Measurements on NbO2F (alloy, Pm-3m) find a band gap of 3.29 eV (UV-vis diffuse reflectance). Within HSE06, NbO2F (P4/mmm) is found to have a calculated least direct gap of 3.46 eV.
Measurements on TaSnS2 (P63/mmc) find a density of 7.31 g/cm³ (density from cell, neutron powder diffraction). Within r²SCAN, TaSnS2 (P63/mmc) is found to have a density of 7.18 g/cm³, a cohesive energy of 5.23 eV/atom and a states at Fermi level of 0.25 per eV per atom.
Within r²SCAN, InPtMgLi (F-43m) is found to have a resistivity at 300 K of a square wire 8 nm wide in r2SCAN of 18.5 μΩ cm.
Within HSE06, YbCsBr3 (Pm-3m) is found to have a calculated band gap of 3.0 eV.
Within r2SCAN+rVV10, La4N2Se3 (C2/c) is found to have a volume of 25 Å³ per atom.
Within DD-r2SCANH with spin-orbit coupling, CuAu-type copper gallium sulfide is found to have an excess of the least direct gap over the band gap by DD-r2SCANH of 0.00 eV.
Within phonons alone in r2SCAN, at 300 K, V6RhGa (Pm-3) is found to have a mean free path of electrons at 300 K of 1.7 nm.
Within r²SCAN, aluminum monoselenide (P63/mmc) is found to have a mean electron effective mass of 0.63 electron masses.
Within PBEsol, harmonic, Li3SmSb2 (P-3m1) is found to have a mean force constant of Sb by PBEsol of 92 N/m.
Within r2SCAN+rVV10, rock-salt lutetium monotelluride is found to have a least plasma energy over polarisations of 6.21 eV, a share of sunlight that a flat surface absorbs of 40 %, a plasmonic quality −ε1/ε2 at 633 nm of 0.72, a reflectance at 633 nm of 52 %, a transmittance of daylight through a film 10 nm thick of 63 % and a contrast of the reflectance between polarisations at 633 nm of 0 points.
RbAsH2 (Pc) was studied in HSE06, where its calculated band gap equals 2.6 eV.
Within GGA-PBEsol, BaNa2SiO4 (I-42m) is found to have a density of 4.10 g/cm³.
Within r2SCAN+rVV10, AuRbS (Cmcm) is found to have a density of 6.04 g/cm³, an energy above competing phases of -29 meV/atom and a cohesive energy of 3.43 eV/atom.
LaAu3In4 (P4/mmm) was studied in r²SCAN, where its density equals 10.35 g/cm³, its energy above competing phases equals 2 meV/atom, its cohesive energy equals 3.53 eV/atom and its states at Fermi level equals 0.42 per eV per atom.
AgCa2 (Pnma) was studied in r2SCAN+rVV10, where its density equals 3.19 g/cm³, its energy above competing phases equals 31 meV/atom, its cohesive energy equals 2.71 eV/atom and its states at Fermi level equals 0.68 per eV per atom.
CdAcSb (P63/mmc) was studied in r2SCAN, from the optical spectrum, where its plasma energy of the free electrons equals 2.94 eV.
BiCuPt (F-43m) was studied in r2SCAN+rVV10, for the best-conducting or the mean polarisation, where its energy of the lowest plasmon for the best-conducting or the mean polarisation equals 14.10 eV.
TaSe2Br2 (C2/m) was studied in r2SCAN+rVV10, where its density equals 6.48 g/cm³, its energy above competing phases equals 46 meV/atom and its cohesive energy equals 4.17 eV/atom.
Within r2SCAN+rVV10, KSb3O4Cl2 (Amm2) is found to have a volume of 18 Å³ per atom.
Within r²SCAN, Pr4O4Se3 (Amm2) is found to have an electronic permittivity of 7.17, a lowest optical vibration at Γ of 47 cm⁻¹, a highest vibration at Γ, with the longitudinal shift of 519 cm⁻¹ and a mean frequency of the polar vibrations of 79 cm⁻¹.
Within r²SCAN, InCu2Y2 (Cmmm) is found to have a calculated band gap of 0.0 eV.
ScMgSn2 (P4/mmm) was studied in r²SCAN, where its phonon-limited resistivity at 300 K along the best direction in r2SCAN equals 19.10 μΩ cm, its ratio of the highest to the lowest resistivity by direction in r2SCAN equals 1.42, its phonon-limited resistivity at 77 K by Ziman's formula in r2SCAN equals 4.07 μΩ cm, its rise of the phonon-limited resistivity with temperature at 300 K in r2SCAN equals 0.349 % per K, its Drude lifetime of the electrons at 300 K in r2SCAN equals 5.7 fs and its plasma energy in r2SCAN equals 6.34 eV.
Within r²SCAN, WTeO6 (R-3) is found to have a static dielectric constant of 34.
Within r2SCAN+rVV10, ZrAcO2N (Pnma) is found to have a density of 8.31 g/cm³ and a cohesive energy of 7.16 eV/atom.